DFT results

[r2SCAN+rVV10] CaBi2 (Cmcm): computed band gap = 0.00 eV; vs measured: band gap 0 eV (a metal, no gap)